Computed values

* AlB2-type HfB2: r2SCAN, corrected for spin-orbit coupling heat of formation -1.1 eV/atom; vs experiment: formation enthalpy = -336.1 kJ/mol
* Cs2Hg6S7 (space group P42nm, no. 102): r²SCAN heat of formation -0.5 eV/atom
* Li2MoO3(TeO3) (space group P21/c): revPBE+D3 heat of formation -1.8 eV/atom
* monoclinic BiMnO3 (space group C2/c, no. 15): LDA heat of formation -1.6 eV/atom
* chalcopyrite CuGaTe2: r2SCAN+rVV10 heat of formation -0.3 eV/atom; vs experiment: formation enthalpy = -168.2 kJ/mol
* KAg2PS4 (space group I-42m, no. 121): HSEsol heat of formation -0.6 eV/atom
* orthorhombic GdMnO3: r2SCAN0 heat of formation -3.0 eV/atom
* calcite-type FeBO3 (space group R-3c, no. 167): HSEsol heat of formation -2.2 eV/atom
* hexagonal La2O3: GGA-PBEsol heat of formation -3.5 eV/atom; vs experiment: formation enthalpy = -1795 kJ/mol
* B2 ScIr (space group Pm-3m, no. 221): r2SCAN0 heat of formation -1.3 eV/atom; vs experiment: formation enthalpy = -180 kJ/mol, or -0.93 eV per atom (give or take 0.031, by direct synthesis calorimetry)
* Ba3Tb2P4S16 (space group Pbcn, no. 60): optB88-vdW heat of formation -1.3 eV/atom
* C15 TaV2 (space group Fd-3m, no. 227): HSE heat of formation -0.1 eV/atom
* CuNb3O8 (space group P21/c, no. 14): MS2 heat of formation -2.4 eV/atom
* cubic NbN: B3LYP heat of formation -0.9 eV/atom; vs experiment: NbN (phase not stated): formation enthalpy = -56.2 kcal/mol, or -1.22 eV/atom (298 K)
* Na2B8O13 (space group P21/c, no. 14): MACE-MPA-0 (a learned potential that was trained on PBE), at its own relaxed structure and not DFT's heat of formation -2.4 eV/atom; vs experiment: formation enthalpy = -1413.2 kcal/mol (298 K)
* BaSnS2 (space group P21/c): r2SCAN+D3 heat of formation -1.5 eV/atom
* aragonite CaCO3 (space group Pnma, no. 62): r2SCAN+D3 heat of formation -2.5 eV/atom; vs experiment: formation enthalpy = -1207 kJ/mol (BaCO3 type, 298 K)
* Rb4Ge(P2S6)2 (space group C2/c, no. 15): vdW-DF-cx heat of formation -0.7 eV/atom
* chalcopyrite AgAlS2 (space group I-42d): r²SCAN heat of formation -0.9 eV/atom
* cotunnite-type CaH2: HSE06+D3 heat of formation -0.7 eV/atom; vs experiment: formation enthalpy = -186.2 kJ/mol (298 K)
* perovskite KCoF3: BEEF-vdW heat of formation -2.4 eV/atom
* CdCl2 (space group R-3m, no. 166): LAK heat of formation -1.5 eV/atom; vs experiment: formation enthalpy = -389 kJ/mol, or -1.344 eV/atom (298 K)
* hawleyite (CdS): B3LYP heat of formation -0.8 eV/atom; vs experiment: formation enthalpy = -147.6 kJ/mol (powder, 298 K, oxide melt drop solution calorimetry)
* K2EuSiSe5 (space group P21/c, no. 14): HSEsol heat of formation -1.2 eV/atom
* Ce2O3 (space group P-3m1, no. 164): RPBE heat of formation -3.1 eV/atom; vs experiment: formation enthalpy = -435 kcal/mol (298 K, combustion calorimetry)
* chalcopyrite CuGaSe2 (space group I-42d): RPBE heat of formation -0.4 eV/atom; vs experiment: formation enthalpy = -316.6 kJ/mol, or -0.8203 eV/atom
* hexagonal Sc3In (space group P63/mmc): rVV10 heat of formation -0.3 eV/atom
* Re2Al (space group I4/mmm, no. 139): BEEF-vdW heat of formation -0.3 eV/atom
* L10 FePt: r2SCANh heat of formation -0.4 eV/atom; vs experiment: formation enthalpy = -45.9 kJ/mol, or -0.238 eV per atom (give or take 0.02)
* γ-CsPbI3 (space group Pnma): revPBE+D3 heat of formation -1.0 eV/atom; vs experiment: formation enthalpy = -538.9 kJ/mol (solution calorimetry in DMSO)
* cubic Laves phase LaIr2: GGA-PBE heat of formation -0.7 eV/atom
* Ba2BiInS5 (space group Cmc21, no. 36): optB86b-vdW heat of formation -1.4 eV/atom